Computed values

1. C6H10ClNO2 (P-1): HSE06+D3 calculated bandgap energy 6.79 eV
2. alpha-nitrogen (N): HSE06+D3(BJ) calculated bandgap energy 9.89 eV; vs experiment: N2 (Pa-3): optical gap 8.5 eV (film, 6 K, VUV absorption)
3. Ba2In2O5 (Ima2): B1WC calculated bandgap energy 2.09 eV; vs experiment: optical gap 2.94 eV (at an unstated temperature, by diffuse reflectance spectroscopy, on a polycrystal)
4. TiTa2Fe3 (P4/mmm): mBEEF (remark: doubtful) calculated bandgap energy 0.00 eV
5. Nb2PbC (P63/mmc), on the lattice of Nb2GaC: PBEsol calculated bandgap energy 0.00 eV
6. ordered ZrFe4Si0.5Ge1.5 (Amm2), treated as non-magnetic: HISS calculated bandgap energy 0.00 eV
7. gamma-TiAl (P4/mmm): SCAN+rVV10 calculated bandgap energy 0.00 eV; vs experiment: TiAl (phase not stated): band gap 0 eV (metallic, no gap)
8. Rb3TaSe3Te (Cmc2_1): HSE06 calculated bandgap energy 2.71 eV